Simulation summary

Task: estimate the GGA-PBEsol result for Nb2TaC3 (space group Immm).
Answer: longitudinal speed of sound in a polycrystal 7.813 km/s, transverse speed of sound in a polycrystal 4.634 km/s and elastic Debye temperature 687.2 K

Q: What does GGA-PBEsol give for Ag2CuSbS4 (space group I-42m)?
A: The formation energy is -0.1 eV per atom.

Task: estimate the LDA result for RbCa2Cl5 (space group Immm) ([010], [100] shear strain component = +2.4%) (remark: without LO-TO splitting).
Answer: highest zone-center phonon frequency 283 cm⁻¹

Q: What does MACE-MPA-0 (machine-learned potential) give for NbMoN (space group P4/nmm) (under biaxial strain of +1% in the (001) plane)?
A: The lowest optical phonon at the zone centre (negative if imaginary) is 90.86 cm⁻¹.

Task: estimate the GGA-PBEsol result for K2SeO3 (space group P-3m1).
Answer: volume 19 Å³ per atom

Q: What does r²SCAN+D3(BJ) give for Sn3TeS2Se3 (space group P3m1)?
A: The volume is 26 Å³ per atom.

Q: What does r²SCAN+D3(BJ)-ATM give for Y4Se3SCl4 (space group Fmm2) ([100], [001] shear strain component = +2.25%)?
A: The energy relative to the unstrained cell is 0.310 meV/atom and the shear stress is 0.156 GPa.

Task: estimate the rMGGAC result for CoGa2 (space group P4/mmm) (under biaxial strain of +2% in the (110) plane).
Answer: density of states within about 0.2 eV of the Fermi level 0.534 states/eV per atom and mean Fermi velocity 5.351 10⁵ m/s

Q: What does LDA give for Hf3S3Se2Te (space group P3m1) (under biaxial strain of +0.75% in the (0001) plane)?
A: The volume is 23 Å³ per atom.

Task: estimate the r²SCAN result for GdYIr3Ga (space group R3m) (pressure: 4 GPa).
Answer: net magnetic moment 1.2 μB per atom

Q: What does PET-OMAD-S (machine-learned potential) give for AgTaPt2 (space group Pmm2) (remark: without LO-TO splitting)?
A: The highest zone-center phonon frequency is 189 cm⁻¹.

Q: What does PET-OMat-S (machine-learned potential) give for Ba3CaSe4 (space group P4/mmm)?
A: The lowest optical phonon at the zone centre (negative if imaginary) is 25.30 cm⁻¹.

Task: estimate the GGA-PBEsol result for hexagonal FeGe (space group P6/mmm) (+3% biaxial strain in the (10-10) plane).
Answer: net magnetic moment 0.7 μB per atom
In the lab, unstrained FeGe (cubic B20, P213) shows a saturation moment per atom of 0.5 μB.

Q: What does LDA give for Y2NO (space group R-3m)?
A: The density of states within about 0.2 eV of the Fermi level is 0.236 states/eV per atom and the mean Fermi velocity is 8.325 10⁵ m/s.

Q: What does PET-OMAD-S (machine-learned potential) give for HfSnGe2O8 (space group C2/m)?
A: The shear modulus (Hill average) is 105.5 GPa, the Young's modulus (Hill average) is 271.9 GPa, the Poisson's ratio (Hill average) is 0.288, the longitudinal speed of sound in a polycrystal is 6.983 km/s, the transverse speed of sound in a polycrystal is 3.808 km/s and the elastic Debye temperature is 571.3 K.

Task: estimate the HSE06 result for MoCu4 (space group I4/m).
Answer: density of states within about 0.2 eV of the Fermi level 0.518 states/eV per atom